palmierite-type barium orthovanadate, +1% biaxial strain in the (0001) plane by r²SCAN -> mean atomic volume 16.1 Å3/atom [experimental value: unstrained Ba3V2O8 (R-3m): volume 15.79 Å³/atom (diffraction)]
GeTi (space group P2_13) by r²SCAN -> mean atomic volume 16.3 Å3/atom
Sc2InS (space group R-3m) by HSEsol -> mean atomic volume 20.2 Å3/atom
Al2NbPtW4 (space group Pm) by mBEEF -> mean atomic volume 15.3 Å3/atom
Co4MoPt (space group F-43m) by MACE-MPA-0 (machine-learned potential) -> mean atomic volume 12.1 Å3/atom
Hg3S2Te2Zn (space group P3m1), -2.4% biaxial strain in the (0001) plane by LDA -> mean atomic volume 26.4 Å3/atom
Hg2Zn2S3Te (space group R3m), +0.5% biaxial strain in the (11-20) plane by SOGGA -> mean atomic volume 24.0 Å3/atom
Cr5Pb (space group Cmmm) by PBEsol -> mean atomic volume 13.0 Å3/atom
Ag2O4Zn (space group I4_1/a) by MACE-MPA-0 (machine-learned potential) -> mean atomic volume 12.1 Å3/atom
CuFSSr (space group P4/nmm), -2.4% uniaxial strain along [001] by PBEsol -> mean atomic volume 16.2 Å3/atom [experimental value: unstrained CuFSSr (P4/nmm): volume 16.94 Å³/atom (diffraction)]
C4H12F4O2Se2Sn2 (space group P-1), at 4 GPa by r2SCAN+D3(BJ) -> mean atomic volume 9.8 Å3/atom
I6K2Sn (space group P2_1/c) by PBEsol -> mean atomic volume 40.0 Å3/atom